First-principles data

Formula; Space group; Case; Method; Volume [Å³/atom]; lab value
CaAg2Ge2; I4/mmm; +2% uniaxial strain along [110]; r2SCAN; 20.5; unstrained CaAg2Ge2 (I4/mmm): volume 20.49 Å³/atom (diffraction)
vanadium diselenide; P6₃mc, #186; -; rVV10; 21.0; -
dinickel silicide; P6̄2m, #189; -; r2SCAN+rVV10; 10.6; Ni2Si (P63/mmc): volume 10.22 Å³/atom (diffraction)
HgZn₅Se₆ (mercury zinc selenide); P3m1, #156; -; PBEsol; 23.4; -
TiIrP (titanium iridium phosphide); F4̄3m, #216; -; r2SCAN; 16.0; -
TiNbAlC (titanium niobium aluminum carbide); P3̄m1, #164; -; PBEsol; 14.0; -
Hf₄PbGeAs₆; I4̄2m, #121; -; LAK; 20.4; -
Si₃C; C2/m, #12; +0.75% biaxial strain in the (001) plane; Tersoff (force field); 14.6; -
magnesium polonide; F4̄3m, #216; -; HSE06; 36.8; -
ramsdellite-type titania; -; -; optPBE-vdW; 11.6; volume 11.43 Å³/atom (diffraction)
indium(III) antimonide; P4/nmm, #129; -; HSE06; 29.0; InSb (F-43m): volume 34.12 Å³/atom (diffraction)
ordered Mg₀.₅Cd₀.₅S₀.₇₅Se₀.₂₅; P3m1, #156; -; WC; 24.4; -